{"compound": "AgAsSe2", "space_group": "P2_1/c", "method": "r²SCAN", "mass per unit volume [g/cm3]": 5.08, "energy above the convex hull of competing phases [meV per atom]": 40, "E_coh [eV/atom]": 2.81}
{"compound": "FeO3Sr", "space_group": "P6_3/mmc", "lab value": "FeO3Sr (Pm-3m): saturation moment per atom = 0.7 μB (in a saturating field, 4 K, pulsed-field magnetization along [111])", "method": "r²SCAN", "net spin moment [Bohr magnetons per atom]": 0.67}
{"compound": "LaO4V", "space_group": "I4_1/a", "method": "GGA-PBE", "net spin moment [Bohr magnetons per atom]": 0.00}
{"compound": "Ir3PaPd2Th2", "space_group": "Cmcm", "method": "GGA-PBE", "mass per unit volume [g/cm3]": 14.83, "energy above the convex hull of competing phases [meV per atom]": 29, "E_coh [eV/atom]": 7.03, "total density of states (TDOS) at E_F [per eV per atom]": 0.54}